Computed values

FeAsTe (010) surface (P21/c), 9.1 Å thin film by WC → E_vac − EF 4.9 eV
ScPdAuAg (100) surface (I-4m2), 4.0 Å thin film by r2SCAN+D3(BJ) → E_vac − EF 4.4 eV
La2AsSe (I41/amd), (001) surface, 6.1 Å film by r2SCAN+SOC (remark: doubtful) → E_vac − EF 2.7 eV
BaRhCu2, (11-20) film, about 8 Å thick, orientation given in the ordered crystal's axes, with silver in place of the outermost copper by DFT-PBEsol → E_vac − EF 3.6 eV
TiNi8 (100) surface (I4/mmm), 14.9 Å thin film by DFT (r2SCAN) → E_vac − EF 4.6 eV
ε-dititanium nitride (101) surface (P42/mnm), 10.2 Å thin film by DFT-PBEsol → E_vac − EF 3.1 eV
CrIr5 (110) surface (P4/mmm), 5.7 Å thin film by optB88-vdW → E_vac − EF 5.1 eV
molybdenum dioxide (111) surface (Fm-3m), 8.5 Å thin film by DFT (LDA) → E_vac − EF 4.9 eV; vs experiment: MoO2 (monoclinic distorted rutile, P21/c): work function 5.15 eV (VLEED)